According to OFR2, β-tungsten diphosphide has a volume of 15 Å³ per atom. Experiment gives it a volume of 14.64 Å³/atom (diffraction).
At the PET-OMat-S (machine-learned potential) level, orthorhombic intermetallic Ta₇In in No. 65 (at p = 9 GPa) shows a volume of 18 Å³ per atom.
According to HSE12s, rhombohedral intermetallic Nb₂IrCo in No. 166 (remark: doubtful) has a volume of 16 Å³ per atom.
According to rMS-RPBEl, CuAu-ordered copper indium sulfide in No. 115 ([110] axis strained uniaxially by +0.5%) has a volume of 22 Å³ per atom. In the lab, unstrained CuInS2 (I-42d) shows a volume of 21.22 Å³/atom (diffraction).
At the DFT (PBEsol) level, monoclinic SnTaO₃ (tin tantalum oxide) in No. 5 (+0.8% equibiaxial strain in (100)) shows a volume of 17 Å³ per atom. Experiment gives unstrained SnTaO3 (Pm-3m) a volume of 11.68 Å³/atom (diffraction).
According to WC, PbO2 in I41/amd (+2% biaxial strain in the (100) plane) has a volume of 17 Å³ per atom. Experiment gives unstrained PbO2 (P42/mnm) a volume of 13.88 Å³/atom (diffraction).
At the PET-OMAD-S (machine-learned potential) level, orthorhombic intermetallic Mg₄Sn₃ in No. 71 shows a volume of 23 Å³ per atom.
According to rev-vdW-DF2, rhombohedral PSb₂Te₄ in No. 166 has a volume of 30 Å³ per atom.